Computed values

Formula  Space group  System  Theory  Result  experimental value
monoclinic Mo4Se3Te5  Pm  -  rev-vdW-DF2  lattice constant a 5.966 Å; lattice constant b 3.447 Å; lattice constant c 13.70 Å; density 7.418 g/cm³; mean distance to the nearest neighbour 2.624 Å; β of the conventional cell 90.03 °  -
2H-niobium diselenide  -  +0.5% biaxial strain parallel to (0001)  r2SCAN+D3(BJ)  lattice constant a 3.477 Å; lattice constant c 12.52 Å; density 6.356 g/cm³; mean distance to the nearest neighbour 2.600 Å; shortest distance from Se to its first shell of neighbours 2.600 Å; longest distance from Se to its first shell of neighbours 2.600 Å  unstrained NbSe2 (P63/mmc): a = 3.446, c = 12.554 Å (powder X-ray diffraction), density = 6.3 g/cm³